Task: estimate the r2SCAN meta-GGA result for Cr5Si3B(0001) [P63/mcm] (top layer Cr3Si3, then Cr2B).
Answer: E_vac − EF 4.71 eV

Task: estimate the r2SCAN+rVV10 result for Sc3Sb2Te(0 1 0) [Immm] (top layer Sc3Sb2Te, then Sc3Sb2Te).
Answer: E_vac − EF 3.63 eV

Task: estimate the r2SCAN meta-GGA result for TbCo2B2(0 0 1) [I4/mmm] (top layer Tb, then B).
Answer: E_vac − EF 3.28 eV

Q: What does r2SCAN meta-GGA give for the (001) surface of PuSi [Pnma] (ending in PuSi over PuSi)?
A: The E_vac − EF is 3.46 eV.

Task: estimate the r2SCAN meta-GGA result for Ti2MnCoRh2Ga2(1 0 1) [P-4m2] (top layer MnCo, then 2 Ga).
Answer: E_vac − EF 3.36 eV

Task: estimate the r2SCAN meta-GGA result for La3Ni3Si7(0 1 1) [Amm2] (top layer Si, then Ni, Si, La, Si and Si).
Answer: E_vac − EF 4.14 eV

Q: What does r2SCAN meta-GGA give for Ba4Au3Si20(1 1 1) [Pm-3n] (top layer Si, then 3 Si)?
A: The E_vac − EF is 4.35 eV.

Q: What does r2SCAN+rVV10 give for the (001) surface of Ba2SbTeSe5 [Cmc21] (ending in Se over Sb)?
A: The E_vac − EF is 4.54 eV.

Task: estimate the r2SCAN meta-GGA result for LaRhP(0 0 1) [I41md] (top layer La, then P).
Answer: E_vac − EF 2.49 eV

Q: What does r2SCAN meta-GGA give for the (130) surface of LuNiSn4 [Cmmm] (ending in Sn over Sn and NiSn)?
A: The E_vac − EF is 4.37 eV.

Task: estimate the r2SCAN+rVV10 result for SrZr4Se8(0001) [R-3m] (top layer 4 Se, then 4 Zr).
Answer: E_vac − EF 5.03 eV

Q: What does r2SCAN meta-GGA give for Hf2TlC MAX phase(10-11) (top layer Tl, then Hf and C)?
A: The E_vac − EF is 3.83 eV.

Q: What does r2SCAN meta-GGA give for MnCoAl12(0 1 1) [Amm2] (top layer 2 Al, then 2 Al, Al and Co)?
A: The E_vac − EF is 4.27 eV.

Q: What does r2SCAN meta-GGA give for LaMgNiSn2(0 0 1) [P4/nmm] (top layer 2 Mg, then Sn)?
A: The E_vac − EF is 3.79 eV.

Task: estimate the r2SCAN meta-GGA result for orthorhombic Ni2Ge(0 0 1) (top layer Ni, then Ge).
Answer: E_vac − EF 4.55 eV

Task: estimate the r2SCAN+rVV10 result for Y6GaBi2(0001) [P-62m] (top layer Y3Bi2, then Y3Ga).
Answer: E_vac − EF 3.27 eV

Q: What does r2SCAN meta-GGA give for TaAgAu(1 0 1) [P4/nmm] (top layer TaAg, then 2 Au)?
A: The E_vac − EF is 4.26 eV.

Task: estimate the r2SCAN meta-GGA result for the (100) surface of ZnMn2Se4 [Fd-3m] (ending in Zn over 2 Se).
Answer: E_vac − EF 5.45 eV

Q: What does r2SCAN meta-GGA give for the (110) surface of Y2Sc4Al3C3 [C2/c] (ending in Sc over ScC)?
A: The E_vac − EF is 2.95 eV.

Q: What does r2SCAN meta-GGA give for LaMg4Pd(1 0 1) [Pmma] (top layer half a plane of Mg, then La)?
A: The E_vac − EF is 3.06 eV.

Task: estimate the r2SCAN meta-GGA result for CaLa3Au2(0 1 1) [Pmc21] (top layer Au, then La).
Answer: E_vac − EF 2.89 eV

Q: What does r2SCAN meta-GGA give for CaCu5-type NdPt5(10-11) (top layer half a plane of Pt, then NdPt2)?
A: The E_vac − EF is 4.39 eV.

Task: estimate the r2SCAN meta-GGA result for half-Heusler TiFeSb(1 0 0) (top layer half a plane of Fe, then TiSb).
Answer: E_vac − EF 3.31 eV

Q: What does r2SCAN meta-GGA give for Sr2Pt2Cd(1 0 1) [Immm] (top layer Cd, then Sr)?
A: The E_vac − EF is 3.22 eV.

Task: estimate the r2SCAN meta-GGA result for Sc4Cu3Ag(1 0 0) [P4/mmm] (top layer Ag (out of Cu3Ag), then 4 Sc).
Answer: E_vac − EF 3.71 eV

Q: What does r2SCAN meta-GGA give for CuRhSiS4(1 0 1) [Imma] (top layer half a plane of Si, then Cu)?
A: The E_vac − EF is 5.60 eV.

Q: What does r2SCAN meta-GGA give for fcc Pd(1 1 0) (top layer Pd, then Pd)?
A: The E_vac − EF is 4.70 eV.
Measurements on it find a work function of 5.2 eV ((110) face).

Task: estimate the r2SCAN meta-GGA result for the (0001) surface of BaTl2 [P63/mmc] (ending in half a plane of Ba over Tl).
Answer: E_vac − EF 2.05 eV

Task: estimate the r2SCAN meta-GGA result for W5Mo(0 1 0) [Cmmm] (top layer 2 W, then 2 W).
Answer: E_vac − EF 4.87 eV

Task: estimate the r2SCAN meta-GGA result for Hf2RhAl3(10-11) [R-3m] (top layer Hf, then Al).
Answer: E_vac − EF 3.82 eV

Q: What does r2SCAN meta-GGA give for La2Zn17(01-12) [R-3m] (top layer 3 Zn, then 2 Zn)?
A: The E_vac − EF is 3.95 eV.

Task: estimate the r2SCAN meta-GGA result for C15 LaAl2(1 1 1) (top layer half a plane of Al, then La).
Answer: E_vac − EF 2.67 eV